DFT results

PBE run on ordered Mg0.5Zn0.5H2O2, freestanding sheet finished: VBM depth below vacuum = 3.92 eV
HSE06@PBE run on alpha-SnSe in No. 62, freestanding sheet, 3 layers finished: VBM depth below vacuum = 4.64 eV [measured: SnSe (orthorhombic (GeS-type, Pnma)): ionisation energy = 4.92 eV ((100) face, XPS secondary cut-off)]